Crystal; Space group; Theory; Volume [Å³/atom]; experiment
Sc3ZrSb2; I4/mmm; PBEsol; 22; -
SrCu2As2; I4/mmm; r2SCAN; 19; -
SrTeS2; P-421m; r2SCAN+rVV10; 25; -
LiSr3Pd2H9; P4/mmm; r2SCAN; 11; -
LaNi2Sb2; I4/mmm; r2SCAN; 21; -
Mg2PBr; R-3m; r2SCAN; 23; -
BaZn4; I4/mmm; r2SCAN; 22; -
LuAlO3; Pnma; r2SCAN; 10; -
rubidium hydride; P63/mmc; r2SCAN; 33; RbH (Fm-3m): volume = 27.50 Å³/atom (diffraction)
Hg4SbTe3; P-43m; r2SCAN+rVV10; 34; -
ordered NaCaI1.5Br1.5; R3; BEEF-vdW; 37; -
Nb2Pt3Sn3; Imm2; r2SCAN; 23; -
DyThSbO2; P4/nmm; r2SCAN; 20; -
Nb3Re; P4/mmm; PBEsol; 17; -
SnTaSe2; P-6m2; r2SCAN; 24; -
Ba2ThPoO6; P21/c; r2SCAN; 18; -